Calculated properties

[LDA+U] grattarolaite (Fe3PO7), ε_biax = -2.4% in the (0001) plane (remark: not the ground state): largest atomic spin magnetic moment = 4.299 Bohr magnetons; vs lab value: unstrained Fe3PO7 (rhombohedral, non-centrosymmetric, R3m): ordered moment 4.3 μB (powder, for Fe)
[DFT (r2SCAN)] vanadium(III) nitride (VN) (P63/mmc, No. 194) (remark: without LO-TO splitting): highest-frequency Γ mode without LO–TO splitting = 600 1/cm
[GFN1-xTB (tight binding)] 3C-SiC (F-43m), +2.4% shear strain between [001] and [110] (remark: doubtful): CBM effective mass = 0.43 m_0; vs lab value: unstrained SiC (3C, F-43m): electron mass 0.32 m_e (conductivity)
[DFT-PBE] Ce2BiO2 (I4/mmm, No. 139), ε_biax = +3% in the (100) plane: magnetization M = 0.24 μB/atom
[DFT-PBEsol] NaCaSb (P4/nmm, No. 129): ΔHf = -0.67 eV/atom
[DFT-PBE] ordered Hf0.5Ti0.5N (P4/mmm, No. 123), lattice parameters set to HfZrN2 values: elastic tensor component C13 = 82.78 GPa, elastic tensor component C33 = 348.2 GPa, elastic tensor component C44 = 125.2 GPa, Poisson's ratio (Hill) = 0.198, longitudinal sound speed in the polycrystalline material = 6.196 km/s, polycrystalline shear wave velocity = 3.804 km/s
[DFT (LDA)] dimanganese diphosphate (Mn2P2O7) (C2/m, No. 12), relaxed from C2/m: cell length a = 6.530 Å, b lattice parameter = 8.415 Å, length of lattice vector c = 4.503 Å, density = 3.904 g cm⁻³, mean nearest-neighbour distance = 1.630 Å, β (conventional cell) = 102.7 °; vs lab value: a = 6.62, b = 8.578, c = 4.538 Å (powder, 296 K, X-ray diffraction, on the paper's own axes), density 3.707 g/cm³
[MACE-MPA-0 (machine-learned potential)] tistarite (dititanium trioxide), ε_biax = +2% in the (10-10) plane: mean atomic volume = 10.7 Å3/atom; vs lab value: unstrained Ti2O3 (R-3c): volume 10.53 Å³/atom (diffraction)
[PET-OMat-S+D3(BJ) (machine-learned potential)] 2H-WSe2 (P63/mmc), +3.6% biaxial strain in the (0001) plane (remark: without LO-TO splitting): highest-frequency Γ mode without LO–TO splitting = 293 1/cm; vs lab value: unstrained WSe2 (P63/mmc): highest zone-centre phonon 310 cm⁻¹ (resonant Raman scattering)
[PET-MAD-S 1.6 (machine-learned potential)] MgZnSe2 (P3m1): lowest optical-branch frequency at the BZ center (negative for an imaginary mode) = 56.94 1/cm
[DFT-PBE] Y2In3N5 (I4/mmm, No. 139): mean atomic volume = 14.0 Å3/atom
[DFT-PBE] CdMg6Se2Te5 (R3m): ΔHf = -0.90 eV/atom